DFT results

PET-OMat-S (machine-learned potential) gives Ge3Si3N8 (space group P-6) (+1.5% uniaxial strain along [1-100]) a volume per atom of 12 Å3/atom.

DFT-r2SCAN predicts that Pb2Sn2Se3S (space group I4/mmm) (at 1 GPa) has a volume per atom of 27 Å3/atom.

DFT-PBEsol gives BaAg5 (space group P6/mmm) ((0001) plane strained biaxially by +0.8%) a volume per atom of 22 Å3/atom. Experiment gives unstrained BaAg5 (P6/mmm) a volume of 21.94 Å³/atom (diffraction).

vdW-DF-cx gives tetragonal BaO2 ((110) plane strained biaxially by +1%) a volume per atom of 17 Å3/atom. In the lab, unstrained BaO2 (I4/mmm) shows a volume of 16.52 Å³/atom (diffraction).

DFT-PBEsol predicts that Mg2Zn2S3Se (space group P3m1) has a volume per atom of 22 Å3/atom.

DFT-PBE gives CuAu-ordered Ga2AsSb (+4.5% [001] uniaxial strain) a volume per atom of 27 Å3/atom.

rev-vdW-DF2 gives Sn4SeTe7 (space group P3m1) a volume per atom of 31 Å3/atom.

PBE+D3(BJ) gives PbSi4C7 (space group P-6) (under 2 GPa) a volume per atom of 13 Å3/atom.

DFT-PBE gives PtPb4 (space group P4/nbm) (under 4.5 GPa) a volume per atom of 27 Å3/atom. Experiment gives PtPb4 (P4/nbm) at ambient pressure a volume of 26.55 Å³/atom (diffraction).

MACE-MPA-0 (machine-learned potential) predicts that Cu3Au3Sn2 (space group P-6m2) ((10-10) plane strained biaxially by -0.8%) has a volume per atom of 18 Å3/atom.

revPBE gives TaAu7 (space group Im-3m) a volume per atom of 18 Å3/atom.

DFT-r2SCAN predicts that L12 Ni3Pt (space group Pm-3m) has a volume per atom of 12 Å3/atom.